- GaAl₃N₂P₂ (#156): DFT-PBEsol K_0 114 GPa
- CsNa2SbSe4 (I-42m): DFT (LDA) ΔH_f -0.76 eV atom⁻¹
- HfV₃Mg₂C₂ (#156): DFT-r2SCAN (remark: doubtful: the average over energy may be far from the value at the Fermi level itself, and can even change the other way) density of states N(E) averaged over approximately E_F ± 0.2 eV 0.676 states/eV per atom
- Ta₇In (#65), at 3 GPa: DFT-PBEsol atomic volume 17.8 Å3/atom
- Mg₂Ni₃Si Laves phase, -2% uniaxial strain parallel to [0001]: vdW-DF-C09 density of states N(E) averaged over approximately E_F ± 0.2 eV 0.366 states/eV per atom
- AgSe₂Br₆ (#2), at 1 GPa: r²SCAN+D3(BJ) lattice parameter a 4.085 Å, cell parameter along the b axis 7.685 Å, c-axis length 8.717 Å, crystal density 4.778 g/cm3, avg. NN distance r_NN 2.416 Å, average of the 4 shortest interatomic distances from the Ag site 2.614 Å
- Sc₃Pt₄Zn₂ (#12): DFT-r2SCAN K_0 127 GPa
- HfPtS₃Te (#156), using the HfSnS₃Te cell parameters: r²SCAN+rVV10 calculated E_g 0.71 eV
- LiBaH3 (Pm-3m): DFT-PBEsol static dielectric constant 13.9
- Cs₂SnCl₂At₂ (#139), at 1 GPa: DFT-r2SCAN m_e* 0.26 mₑ
- MgZnO₂ (#33): DFT (LDA) calculated E_g 1.99 eV; vs measured: Mg0.5Zn0.5O (alloy): band gap 4.5 eV (film)
- AgCuTeO₄ (#82): MACE-MPA-0 (machine-learned potential) (remark: doubtful: it relaxed to a cell whose proportions differ from the given one's by over 8%) ΔH_f -0.69 eV atom⁻¹
- Hf₂Ti₂BiSb (#107): PET-MAD-S 1.6 (machine-learned potential) (remark: without LO-TO splitting) maximum zone-center phonon frequency (no LO-TO splitting) 295 1/cm
- Ni2Pt7 (Fmmm): DFT-PBEsol min. optical phonon freq. at Γ (imag. as negative) 86.30 1/cm
- high tridymite (SiO₂): SevenNet-0 (machine-learned potential) atomic volume 17.3 Å3/atom; vs measured: volume 15.23 Å³/atom (diffraction)
- BaSr2MgTe4 (Imma): DFT-HSE06 ΔH_f -1.64 eV atom⁻¹
- Sc2PdAuGa4 (Amm2): WC (remark: doubtful: it includes the strain energy of another functional's geometry) ΔH_f -0.72 eV atom⁻¹
- PtLi₇ (#225), biaxial ε_∥ = +2%, (001) plane: DFT-HSE06 (remark: doubtful: the k-mesh, or the interpolation on it, may be too coarse) density of states N(E) averaged over approximately E_F ± 0.2 eV 0.253 states/eV per atom
- HfCuF₆ (#148): DFT-PBEsol ΔH_f -2.85 eV atom⁻¹
- FeCo3Ge (Cmcm), at 4 GPa: vdW-DF2 magnetic moment per atom 1.27 μB/atom
- InScN2 (P-3m1): r²SCAN+rVV10 atomic volume 14.0 Å3/atom
- L10 FePt (#123): DFT-PBEsol density of states N(E) averaged over approximately E_F ± 0.2 eV 0.635 states/eV per atom, Fermi velocity averaged over the Fermi surface 5.078 10⁵ m/s, spin polarization ratio near the Fermi energy -36.41 %, maximum site-projected spin moment 2.819 Bohr magnetons; vs measured: ordered moment 2.8 μB (for Fe, by neutron diffraction, on a bulk sample)
- Ti₂FeCo (#123): EAM (force field) atomic volume 14.1 Å3/atom
- PbHg₂SeTe₂ (#156), using the PbCd₂SeTe₂ cell parameters: MS2 calculated minimum direct band gap 0.312 eV